crystal, space group, case, functional, remark, result, lab value
cubic ZrRuRhGa, "F-43m, No. 216", -, MS0, -, formation energy -0.87 eV per atom, -
β-zirconium monosilicide, -, -, HSE06 hybrid DFT, -, volume 17.4 Å³ per atom, volume = 17.49 Å³/atom (diffraction)
cubic IrCu7, "Fm-3m, No. 225", -, HSE06 hybrid DFT, doubtful: it includes the strain energy of another functional's geometry, formation energy 0.04 eV per atom, -
Li2TeI4Br2, C2, -, SCAN, doubtful: it includes the strain energy of another functional's geometry, energy of mixing from Li2TeI6 and Li2TeBr6 in the P-31m structure 5.305 meV/atom, -
rhombohedral Ba3As2O8, "R-3m, No. 166", -, r2SCAN meta-GGA, -, formation energy -2.53 eV per atom, formation enthalpy = -3421.7 kJ/mol (298.15 K)
cubic Nb3Pd, "Pm-3n, No. 223", -, DFT-LDA, -, volume 16.4 Å³ per atom, -
tetragonal MgCdTe2, "P-4m2, No. 115", -, DFT (PBEsol), -, volume 33.8 Å³ per atom, -
ZrTe2, P21/m, -, HSE06 hybrid DFT, -, volume 29.1 Å³ per atom, -
Cs2Pd2PtSe4, Fmmm, -0.75% biaxial strain in the (010) plane, MACE-MPA-0 (machine-learned potential), -, "energy relative to the unstrained cell 0.272 meV/atom; mean in-plane stress, positive in tension -0.194 GPa", -
orthorhombic AgPtCuAl, "Pmmm, No. 47", -, HSE06 hybrid DFT, without LO-TO splitting, highest zone-center phonon frequency 242 cm⁻¹, -
Ca2In3GaTe8, Pm, +2.4% biaxial strain in the (010) plane, DFT (PBEsol), -, volume 33.4 Å³ per atom, -
monoclinic InGa3S2Se4, "Cm, No. 8", -, r2SCAN meta-GGA, -, static dielectric constant 7.8, -